Crystal; Space group; System; Functional; Remark; Result; lab value
BaSnHf2O6; Pmm2; +0.8% biaxial strain in the (001) plane; r2SCAN; -; volume per atom 14.4 Å³/atom; -
ordered Mg0.5Zn0.5O; P3m1; P3m1 order with 50% unlike pairs; PBE; -; volume per atom 12.3 Å³/atom; -
Pb2ZnSeTe2; I4mm; -; PBE; doubtful; electronic DOS in a window of about ±0.2 eV centered on the Fermi energy 0.093 states/eV per atom; -
AuIn; Pm-3m; -; PBEsol; doubtful: it includes the strain energy of another functional's geometry; formation energy -0.08 eV atom⁻¹; AuIn (phase not stated): formation enthalpy -10.8 kcal/mol (298.15 K)
MnCoO3; R-3; -; PBE; -; "GH 52.35 GPa; modulus of elasticity (Hill average) 143.4 GPa; c11 307.2 GPa; c12 122.8 GPa; c13 129.6 GPa; c33 276.3 GPa"; -
ordered ZrS1.8Se0.2; P3m1; -; MACE-MPA-0+D3(BJ) (machine-learned potential); without LO-TO splitting; highest-frequency Γ mode without LO–TO splitting 317 cm-1; -
ordered Ti0.5Zr0.5O2; Pmmn; -; r2SCAN; -; calculated minimum vertical band gap 2.700 eV; Ti0.5Zr0.5O2 (alloy, Pbcn): band gap 3.65 eV (diffuse reflectance at room temperature)
Cu4FeF7; F-43m; -; PBE+U; -; formation energy -1.66 eV atom⁻¹; -
BiSb; R3m; -; HSE06; doubtful: the gap is so narrow that the bands may be crossed or inverted; calculated minimum vertical band gap 0.477 eV; -
K5Sr2Sb3; I4/mmm; -; PBE; -; volume per atom 42.5 Å³/atom; -
NbCo2Al; P4/mmm; -; PBE; -; "(ρλ)_avg over directions 8.300 10⁻¹⁶ Ω m²; basal-plane ρλ 8.159 10⁻¹⁶ Ω m²; ρλ product along [001] 8.598 10⁻¹⁶ Ω m²; Poisson's ratio (Hill) 0.295; longitudinal sound velocity vl (polycrystalline) 6.415 km/s; aggregate shear-wave velocity VS 3.457 km/s"; -
BaPbZr2O6; Amm2; +1.5% biaxial strain in the (001) plane; PBEsol; -; "strain energy 5.491 meV/atom; average in-plane stress (tensile positive) 4.157 GPa"; -
ScInAl2N4; Pm; on the lattice of ScGaAl2N4; HSE06; -; calculated band gap 3.85 eV; -
ScGaO3; P63/mmc; -2% uniaxial strain along [0001]; PBEsol; -; volume per atom 10.9 Å³/atom; -
Na2CoO2F; P-3m1; -; r2SCAN; -; maximum local spin moment 0.000 μB; -
WSe2; -; two-dimensional (2D) nanosheet; PBE0@PBE; -; electron affinity χ 2.97 eV; -
Sc5In2N7; Immm; -2.4% uniaxial strain along [100]; PET-OMAD-S (machine-learned potential); -; "strain energy 7.674 meV/atom; applied uniaxial stress (σ > 0 for tension) -9.110 GPa"; -
GeSi5; P-3m1; -; MACE-MPA-0 (machine-learned potential); -; volume per atom 21.0 Å³/atom; -
PbSnSe2; Pmm2; -; PBEsol; -; "crystal density 7.315 g cm⁻³; ⟨dNN⟩ 2.965 Å; cell parameter a 4.264 Å; unit cell dimension b 6.027 Å; lattice parameter c 4.274 Å; ⟨dNN⟩ (Se site, 6-fold coordination) 3.018 Å"; -
rhombohedral V2O3; -; -; PBEsol; -; formation energy -2.40 eV atom⁻¹; formation enthalpy -290 kcal/mol (298 K)
GeSb2Te4; -; two-dimensional (2D) nanosheet, -0.5% uniaxial strain in its plane, at right angles to a shortest lattice vector; PET-OMAD-S (machine-learned potential); -; "strain energy 0.082 meV/atom; 2D uniaxial stress σ (positive in tension) -0.238 N/m"; -
VNbO4; Cmmm; +3.6% biaxial strain in the (001) plane; PBEsol; -; "longest Nb bond length in the first coordination shell 2.058 Å; (001) out-of-plane strain -2.894 %"; -
Mg3P2; P-3m1; -; r²SCAN+D3(BJ); -; "c13 33.18 GPa; c33 116.3 GPa; c44 36.39 GPa; Poisson's ratio (Hill) 0.290; longitudinal sound velocity vl (polycrystalline) 6.960 km/s; aggregate shear-wave velocity VS 3.788 km/s"; -
GaScSi2O7; C2; -; SevenNet-l3i5 (machine-learned potential); without LO-TO splitting; highest-frequency Γ mode without LO–TO splitting 1091 cm-1; -
wurtzite GaP; -; -; PW91; -; CBM effective mass 0.18 m_0; GaP (zincblende, F-43m): electron mass 0.35 m_e
Hf2CN; P4/mmm; -0.8% biaxial strain in the (001) plane; PET-MAD-S 1.6 (machine-learned potential); -; lowest zone-centre optic mode frequency (negative when imaginary) 137.9 cm-1; -
WS3; Pm-3m; -; AM05; -; calculated band gap 0.00 eV; -
SiC; Cm; -; PBEsol; -; formation energy -0.01 eV atom⁻¹; SiC (phase not stated): formation enthalpy -0.338 eV/atom (298 K, marked uncertain)
KNaCo4Se4; C2/m; -1.5% biaxial strain in the (001) plane; PBE; -; "electronic DOS in a window of about ±0.2 eV centered on the Fermi energy 0.795 states/eV per atom; spin polarisation of the electronic states near the Fermi level 28.57 %; maximum local spin moment 0.900 μB; strain energy 2.521 meV/atom; average in-plane stress (tensile positive) -1.315 GPa"; -
hexagonal LiI; -; -0.75% biaxial strain in the (0001) plane; PBE+D3; -; "ε∞ (isotropic average) 3.261; n_avg (long-wavelength limit, mean over directions) 1.806; birefringence (ne − no) 0.008"; "unstrained LiI (Fm-3m): refractive index 1.955 (at 589 nm, 298 K); unstrained LiI (phase not stated): electronic permittivity 3.8 (4 K)"
SrSnO2; P4mm; -; PBE+D3(BJ); doubtful: the cell is unstable against strain in DFT; "c11 85.01 GPa; c12 104.5 GPa; c13 42.68 GPa; c33 32.63 GPa; c44 27.96 GPa"; -
Zr4S3Se3Te2; Pm; on the lattice of Mo4S3Se3Te2; PBE+D3(BJ); -; electronic DOS in a window of about ±0.4 eV centered on the Fermi energy 0.694 states/eV per atom; -